Computed values

compound, symmetry, system, theory, remark, electron effective mass [m0], observed
Bi2GeO5, No. 36, -, r²SCAN+rVV10, -, 0.51, -
NaScP2S6, P-31c, -, r2SCAN, -, 3.64, -
AlZn2PN4, No. 82, -, "HSE06 with spin-orbit coupling where it matters, over all directions", -, 0.40, -
Y2Ga3Al3B8O24, No. 1, -, "HSE06 with spin-orbit coupling where it matters, over all directions", -, 1.74, -
TbCsS2, No. 194, -, r2SCAN, -, 0.50, -
UY6O12, No. 148, -, "HSE06 with spin-orbit coupling where it matters, over all directions", or more, 50.00, -
orthorhombic perovskite terbium orthoferrite, -, -, "r²SCAN+U+rVV10, without spin-orbit coupling, over all directions", -, 3.49, -
TaCuO3, No. 167, -, "r²SCAN, without spin-orbit coupling, over all directions", -, 0.63, -
Al2Ge2O7, No. 15, -, r²SCAN+rVV10, -, 0.41, -
CuZn2GaSe4, I-4, -, r2SCAN, -, 0.11, -
YZnAsO, P4/nmm, -, "r²SCAN+rVV10, without spin-orbit coupling, over all directions", -, 0.49, -
Bi3O4Cl, No. 15, -, "HSE06 with spin-orbit coupling where it matters, over all directions", -, 0.48, -
UNiO4, No. 74, -, "r²SCAN+U+rVV10, without spin-orbit coupling, over all directions", -, 8.05, -
La2SrO4, No. 227, -, "HSE06 with spin-orbit coupling where it matters, over all directions", -, 0.49, -
InCa2PN4, No. 31, -, r2SCAN, -, 0.30, -
TaZn2N3, No. 36, -, "HSE06 with spin-orbit coupling where it matters, over all directions", -, 0.79, -
TlNdS2, R-3m, carriers: electrons, "HSE06 with spin-orbit coupling where it matters, over all directions", without spin-orbit coupling, 0.83, -
Ga11LaSr2O20, No. 8, -, r²SCAN+rVV10, -, 0.35, -
Sc2BaS4, No. 62, -, "r²SCAN, without spin-orbit coupling, over all directions", -, 0.62, -
MnCdI4, No. 12, -, r²SCAN+rVV10, -, 0.60, -
zinc selenide (ZnSe), No. 186, -, r²SCAN+rVV10, -, 0.13, "ZnSe (F-43m): electron mass = 0.16 m_e (zone-centre band edge, estimated for 0 K)"
foordite (tin niobate), -, -, "HSE06 with spin-orbit coupling where it matters, over all directions", -, 2.12, -
strontium dialuminate (SrAl4O7), No. 15, -, r2SCAN, -, 0.44, -
ordered Ge0.125Si0.875, No. 215, -, "r²SCAN, without spin-orbit coupling, over all directions", -, 0.39, -
corundum-type gallium oxide, -, -, "HSE06 with spin-orbit coupling where it matters, over all directions", -, 0.26, "Ga2O3 (alpha (corundum, rhombohedral), R-3c): electron mass = 0.316 m_e (film, along c, infrared ellipsometry)"
ScLuN2, No. 166, -, "HSE06 with spin-orbit coupling where it matters, over all directions", -, 0.23, -
bismuth oxyselenide (Bi2O2Se), No. 139, -, r2SCAN, -, 0.19, "electron mass = 0.14 m_e (body-centred tetragonal, single crystal, in the basal plane, 10 K, ARPES)"
WTl6O12, No. 148, -, "HSE06 with spin-orbit coupling where it matters, over all directions", -, 0.19, -
cadmium cyanamide (CdCN2), No. 166, -, "HSE06 with spin-orbit coupling where it matters, over all directions", -, 0.68, -
CaB2C6, No. 42, -, "HSE06 with spin-orbit coupling where it matters, over all directions", -, 0.26, -
aragonite calcium carbonate, -, -, "HSE06 with spin-orbit coupling where it matters, over all directions", -, 1.02, -
Sr2CaTi3O9, P4/mmm, -, "r²SCAN+rVV10, without spin-orbit coupling, over all directions", -, 0.68, -